First-principles data

When AlBAs2 (R3m) (+2.4% uniaxial strain along [1-100]) is calculated with HSE06@PBE, the theoretical band gap is 0.97 eV.
We ran rev-vdW-DF2 on Hf4S3SeTe4 (P3m1, trigonal) and found that its theoretical band gap is 0.00 eV.
When ZnBi2O6 (P42/mnm, tetragonal) (ε_biax = +3% in the (001) plane, all other strains zero) is calculated with LAK, the theoretical band gap is 0.00 eV. When unstrained ZnBi2O6 (P42/mnm) is measured, the band gap is 1.7 eV (powder, optical band gap).
When aluminum antimonide (AlSb) is calculated with GW (G0W0@PBE), the theoretical band gap is 1.70 eV. Experiment gives AlSb (F-43m) a band gap of 1.6 eV (sphalerite, 298 K).
We ran DFT (LDA) on HfMoCN (P3m1) and found that its theoretical band gap is 0.00 eV.
When GeSi2O6 (C2, monoclinic) ([001] axis strained by +2.4%, remaining dimensions unchanged) is calculated with HSE06@PBE, the theoretical band gap is 6.62 eV.
When cassiterite (tin dioxide) is calculated with DFT (LDA), the theoretical band gap is 0.86 eV. As measured, SnO2 (P42/mnm) has a band gap of 3.5 eV (n-type electrode).
We ran PBE+SOC on ilmenite sodium antimonate (R-3, rhombohedral) (under biaxial strain of +2.4% in the (0001) plane) and found that its theoretical band gap is 2.25 eV. Experimentally, unstrained NaSbO3 (ilmenite, R-3) has a band gap of 3.6 eV.
We ran DFT-PBEsol on Fe6CoNi5 (P4/mmm, tetragonal) (under biaxial strain of +2% in the (001) plane) and found that its theoretical band gap is 0.00 eV.
When Li6S2HI (C2, monoclinic) is calculated with HSE06@PBE, the theoretical band gap is 4.02 eV.
When LuYAl2O6 (P4/mmm, tetragonal) is calculated with HSE06@PBE, the theoretical band gap is 4.78 eV.
When LaMn2Ag3 (P6/mmm, hexagonal) is calculated with DFT (r2SCAN), the theoretical band gap is 0.00 eV.
We ran PBE0 on lanthanum yttrium oxide (LaYO3) (P3m1, trigonal) and found that its theoretical band gap is 6.31 eV.
We ran HSE06@PBE on W3MoSe4Te4 (P3m1, trigonal) (under biaxial strain of -1% in the (0001) plane) and found that its theoretical band gap is 0.89 eV.
We ran GW (G0W0@PBE) on wurtzite GaN (P63mc) (-2% uniaxial strain along [0001]) and found that its theoretical band gap is 3.18 eV. In the lab, unstrained GaN (hexagonal, P63mc) shows a band gap of 3.4 eV.
When PbCd2S3 (Cc, monoclinic) (ordered, space group Cc) is calculated with hybrid DFT (HSE06), the theoretical band gap is 2.65 eV.